DFT results

Q: What does PET-MAD-S 1.6 (machine-learned potential) give for Mg2Pb2SnS5 [R3m, rhombohedral] (at 1 GPa) (remark: without LO-TO splitting)?
A: The maximum zone-center phonon frequency (no LO-TO splitting) is 330 1/cm.

Q: What does WC give for CoGe2 (cobalt digermanide) [Fm-3m, cubic] (on the lattice of CoSi2)?
A: The average DOS within approximately ±0.2 eV of the Fermi level is 0.389 states/eV per atom, the average Fermi velocity is 7.018 10⁵ m/s and the maximum local spin moment is 0.000 μB.

In the lab, unstrained ZrGeO4 (I41/a) shows a volume of 10.41 Å³/atom (diffraction).
Q: What does DFT-r2SCAN give for ZrGeO4 (zirconium orthogermanate) [Cmmm, orthorhombic] (-1.5% uniaxial strain along [100])?
A: The volume per atom is 11.1 Å^3/atom.

Q: What does DFT-PBEsol give for Mg3HgS4 [P-43m, cubic] (+2% biaxial strain in the (110) plane)?
A: The volume per atom is 23.7 Å^3/atom.

When NO2 (Im-3) at ambient pressure is measured, the highest zone-centre phonon is 1724 cm⁻¹ (Raman).
Task: estimate the r2SCAN+D3(BJ) result for NO2 [P-1] (at 8 GPa) (remark: without LO-TO splitting).
Answer: maximum zone-center phonon frequency (no LO-TO splitting) 1789 1/cm

Task: estimate the PET-MAD-S 1.6 (machine-learned potential) result for In4NAs3 [Amm2] (on the lattice of In4NP3) (remark: without LO-TO splitting).
Answer: maximum zone-center phonon frequency (no LO-TO splitting) 486 1/cm

Q: What does DFT-PBEsol give for Mg4ZnCd3In4 [P-43m]?
A: The average DOS within approximately ±0.4 eV of the Fermi level is 0.362 states/eV per atom.

Task: estimate the PET-OMAD-S (machine-learned potential) result for Mg3La [Fm-3m].
Answer: G_Hill 17.32 GPa, Hill-averaged Young's modulus 44.51 GPa, C11 45.56 GPa, C12 29.05 GPa, C44 28.30 GPa and Poisson's ratio (Voigt–Reuss–Hill average) 0.285